With GGA-PBE, we obtain for an isolated sheet of MoSeTe (uniaxially strained in-plane by +2.4%, normal to a shortest lattice vector) a cell parameter a of 3.421 angstrom, a b of 6.081 angstrom, an average nearest-neighbor distance of 2.614 angstrom, a height difference Δz between the highest and lowest atoms of 3.630 angstrom, a minimum first-shell distance around Mo of 2.558 angstrom and a maximum distance from Mo to its first-shell neighbors of 2.755 angstrom.

Calculations on HfO₆SnSr₂ (#87) ((001)-plane biaxial strain: -1%) with GGA-PBEsol yield a cell parameter a of 5.645 angstrom, a c of 8.283 angstrom, a ρ_calc of 7.152 g cm⁻³, an average nearest-neighbor distance of 2.154 angstrom, a minimum first-shell distance around Sr of 2.582 angstrom and a maximum distance from Sr to its first-shell neighbors of 2.822 angstrom.

With GGA-PBEsol, we obtain for As₂Ga₃Sb (#22) (atomic ordering with I4̄m2 symmetry) a cell parameter a of 5.816 angstrom, a b of 5.817 angstrom, a c of 17.44 angstrom, a ρ_calc of 5.413 g cm⁻³ and an average nearest-neighbor distance of 2.499 angstrom.

With GGA-PBE, we obtain for CrN₂Na (#122) ((001)-plane biaxial strain: +1.6%) a cell parameter a of 5.201 angstrom, a c of 8.105 angstrom, a ρ_calc of 3.121 g cm⁻³, an average nearest-neighbor distance of 1.969 angstrom, a minimum first-shell distance around Cr of 1.779 angstrom and a maximum distance from Cr to its first-shell neighbors of 1.779 angstrom.

Calculations on ErMnSi₂ (#71) with GGA-PBE yield a cell parameter a of 5.249 angstrom, a b of 8.062 angstrom and a c of 18.08 angstrom.

Calculations on AsCCaN (#160) with GGA-PBEsol yield a cell parameter a of 4.133 angstrom, a c of 16.66 angstrom, a ρ_calc of 2.850 g cm⁻³ and an average nearest-neighbor distance of 1.694 angstrom.

With GGA-PBE, we obtain for LiNaNb₂O₆ (#146) a cell parameter a of 5.397 angstrom, a c of 14.01 angstrom, a ρ_calc of 4.395 g cm⁻³ and an average nearest-neighbor distance of 1.960 angstrom.

With LDA, we obtain for ordered Mg₀.₅Cd₀.₅S (#156) (at 4 gigapascals) a cell parameter a of 3.957 angstrom, a c of 6.381 angstrom, a ρ_calc of 3.854 g cm⁻³, an average nearest-neighbor distance of 2.397 angstrom, a minimum first-shell distance around Cd of 2.443 angstrom and a maximum distance from Cd to its first-shell neighbors of 2.452 angstrom.

Calculations on monoclinic LaNbO₄ with GGA-PBEsol yield a cell parameter a of 7.248 angstrom, a b of 11.43 angstrom, a c of 5.157 angstrom, a ρ_calc of 6.022 g cm⁻³, an average nearest-neighbor distance of 1.974 angstrom and an angle between the a and c axes of the conventional cell of 130.2 °. Measurements on it find a = 7.358, b = 11.538, c = 5.213 Å (single crystal, single-crystal X-ray diffraction, on the paper's own axes) and a density of 5.906 g/cm³ (monoclinic, powder, X-ray density, XRD unit cell).

With GGA-PBE, we obtain for LaLuO₃ (#156) ((0001)-plane biaxial strain: -2.4%) a cell parameter a of 3.674 angstrom, a c of 6.152 angstrom, a ρ_calc of 8.357 g cm⁻³, an average nearest-neighbor distance of 2.272 angstrom and a lattice strain Δd/d0 of the (0001) planes of 2.605 %.

With GGA-PBE, we obtain for Co₂Ni₂Pb₃Sb₉ (#8) a cell parameter a of 12.83 angstrom, a b of 9.471 angstrom, a c of 9.149 angstrom and an angle between the a and c axes of the conventional cell of 134.4 °.

With GGA-PBE, we obtain for Cu₂Sc (#139) a cell parameter a of 3.299 angstrom, a c of 8.342 angstrom, a ρ_calc of 6.294 g cm⁻³ and an average nearest-neighbor distance of 2.686 angstrom.

Calculations on CoNiPt₂Si₄ (#6) (at 6 gigapascals) with r²SCAN yield a cell parameter a of 5.235 angstrom, a b of 3.419 angstrom, a c of 5.809 angstrom, a ρ_calc of 9.903 g cm⁻³, an average nearest-neighbor distance of 2.300 angstrom and a minimum first-shell distance around Ni of 2.242 angstrom.

With GGA-PBE, we obtain for Ta2W3MoN6 (Amm2) (+3% uniaxial strain along [010]) a cell parameter a of 5.738 angstrom, a b of 2.988 angstrom, a c of 14.99 angstrom, a ρ_calc of 14.12 g cm⁻³, an average nearest-neighbor distance of 2.198 angstrom and a minimum first-shell distance around N of 2.175 angstrom.

With r2SCAN+D3(BJ), we obtain for ordered GaSe₀.₆₂₅S₀.₃₇₅ (#156) ((0001)-plane biaxial strain: +1%) a cell parameter a of 3.726 angstrom, a c of 31.63 angstrom, a ρ_calc of 4.580 g cm⁻³, an average nearest-neighbor distance of 2.413 angstrom, a minimum first-shell distance around Se of 2.447 angstrom and a maximum distance from Se to its first-shell neighbors of 2.448 angstrom.

With r²SCAN, we obtain for an isolated sheet of Bi₃SbTe₆ a cell parameter a of 4.374 angstrom, a b of 7.589 angstrom, an average nearest-neighbor distance of 3.058 angstrom, a height difference Δz between the highest and lowest atoms of 7.518 angstrom, a minimum first-shell distance around Te of 2.944 angstrom and a maximum distance from Te to its first-shell neighbors of 3.306 angstrom.

Calculations on Pd4SiGe (P-6m2) with GGA-PBEsol yield a cell parameter a of 4.207 angstrom, a c of 5.575 angstrom, a ρ_calc of 10.23 g cm⁻³ and an average nearest-neighbor distance of 2.536 angstrom.

Calculations on rock-salt CSi (#225) with GGA-PBEsol yield a cell parameter a of 4.034 angstrom, a ρ_calc of 4.058 g cm⁻³ and an average nearest-neighbor distance of 2.017 angstrom. Experiment gives CSi (phase not stated) a density of 3.2 g/cm³ (fibre).

Calculations on TaW3S2Se6 (Pm) (+0.75% uniaxial strain along [001]) with PBE+D3(BJ) yield a cell parameter a of 5.686 angstrom, a b of 3.280 angstrom, a c of 12.61 angstrom, a ρ_calc of 8.972 g cm⁻³, an average nearest-neighbor distance of 2.502 angstrom and a minimum first-shell distance around S of 2.426 angstrom.

Calculations on Fe4CoPt3 (I4/mmm) (-1.2% biaxial strain in the (001) plane) with GGA-PBE yield a cell parameter a of 3.765 angstrom, a c of 14.94 angstrom, a ρ_calc of 13.61 g cm⁻³, an average nearest-neighbor distance of 2.623 angstrom, a minimum first-shell distance around Co of 2.610 angstrom and a maximum distance from Co to its first-shell neighbors of 2.662 angstrom.

With PBE+D3(BJ), we obtain for Mo₂S₅Se₃V₂ (#156) (ε_[11̄00] = +0.8%, uniaxial) a cell parameter a of 3.211 angstrom, a c of 24.22 angstrom, a ρ_calc of 5.331 g cm⁻³, an average nearest-neighbor distance of 2.402 angstrom, a minimum first-shell distance around Mo of 2.397 angstrom and a maximum distance from Mo to its first-shell neighbors of 2.528 angstrom.

With GGA-PBE, we obtain for NbO₈TaY₂ (#71) (at 5 gigapascals) a cell parameter a of 6.446 angstrom, a b of 6.896 angstrom, a c of 7.084 angstrom, a ρ_calc of 6.113 g cm⁻³, an average nearest-neighbor distance of 2.019 angstrom and a minimum first-shell distance around Ta of 1.951 angstrom.

With PBE+D3(BJ), we obtain for GaInSeTe (#160) a cell parameter a of 4.049 angstrom, a c of 24.82 angstrom, a ρ_calc of 5.529 g cm⁻³, an average nearest-neighbor distance of 2.639 angstrom, a minimum first-shell distance around Te of 2.801 angstrom and a maximum distance from Te to its first-shell neighbors of 2.801 angstrom.

Calculations on CoO₈Pb₂V₂ (#11) with PBE+U yield a cell parameter a of 7.596 angstrom, a b of 6.424 angstrom, a c of 8.986 angstrom and an angle between the a and c axes of the conventional cell of 112.5 °.